DFT results

orthorhombic CaMn₂O₄ (space group Fdd2, No. 43); r²SCAN+U; average volume per atom 11.9 A^3/atom [experiment: CaMn2O4 (Pbcm): volume = 10.82 Å³/atom (20 K, diffraction)]
CdZn3Be4Se8 (space group Pm); DFT (r2SCAN); average volume per atom 20.5 A^3/atom
tetragonal Sc₇SnN₇ (space group P4/mmm, No. 123); DFT-PBEsol; average volume per atom 12.2 A^3/atom
cubic BeWH₄CO₄ (space group F4̄3m, No. 216); r²SCAN+rVV10; average volume per atom 10.9 A^3/atom
monoclinic FeCoH (space group P2/m, No. 10); DFT (r2SCAN); average volume per atom 9.7 A^3/atom
Ga3GeTe2 (space group R3m); r²SCAN+rVV10; average volume per atom 27.6 A^3/atom
Li3CuGaAl3Ge8N16 (space group P1); DFT (r2SCAN); average volume per atom 10.9 A^3/atom
GeSi2 (space group Pbam); r²SCAN+rVV10; average volume per atom 21.4 A^3/atom
tetragonal V₁₆Si₁₆As₁₅Te (space group P4mm, No. 99); DFT (r2SCAN); average volume per atom 14.4 A^3/atom
orthorhombic Ca₂As₂O₅ (space group Pnma, No. 62); DFT (r2SCAN); average volume per atom 14.7 A^3/atom
trigonal CsSc₂ThAsTe₃ (space group P3̄m1, No. 164); DFT (r2SCAN); average volume per atom 31.0 A^3/atom
Au2Al3O6 (space group P-62m); DFT (r2SCAN); average volume per atom 11.6 A^3/atom
monoclinic CsNa₂CuAg₂Sb₂ (space group C2/m, No. 12); r²SCAN+rVV10; average volume per atom 28.6 A^3/atom
triclinic Pt₁₉Ag₆Au₅B₄ (space group P1, No. 1); DFT (r2SCAN); average volume per atom 15.1 A^3/atom
tetragonal RbAl₂SbTe₂ (space group P4̄m2, No. 115); HSE06+D3; average volume per atom 31.2 A^3/atom
triclinic In₃₁Bi₂₉O (space group P1, No. 1); r²SCAN+rVV10; average volume per atom 30.1 A^3/atom
tetragonal BiRhO₃ (space group I4/m, No. 87); DFT (r2SCAN); average volume per atom 14.4 A^3/atom
Sc2ZrN2 (space group R-3m); r²SCAN+rVV10; average volume per atom 14.3 A^3/atom
tetragonal Cs₂Mg₂RhSb₃O₁₂ (space group P4̄, No. 81); DFT (r2SCAN); average volume per atom 16.0 A^3/atom
orthorhombic trirubidium phosphate (Rb₃PO₄) (space group Pmmn, No. 59); DFT (r2SCAN); average volume per atom 18.8 A^3/atom
tetragonal Cs₆W₂O₉ (space group I4/m, No. 87); DFT (r2SCAN); average volume per atom 24.9 A^3/atom
IrO (space group P42/mmc); DFT (r2SCAN); average volume per atom 11.5 A^3/atom
trigonal Ir₂CuB₂ (space group P3̄m1, No. 164); DFT (r2SCAN); average volume per atom 11.2 A^3/atom
hexagonal Hf₂Pb (space group P6₃/mmc, No. 194); DFT (r2SCAN); average volume per atom 22.2 A^3/atom